Calculated properties

MgTiN2 (P3m1), at 12 GPa | PBEsol | mean atomic volume: 10.7 Å³/atom
BN (P-6m2, no. 187) | rev-vdW-DF2 | mean atomic volume: 8.8 Å³/atom [expt.: BN (F-43m): volume 5.91 Å³/atom (diffraction)]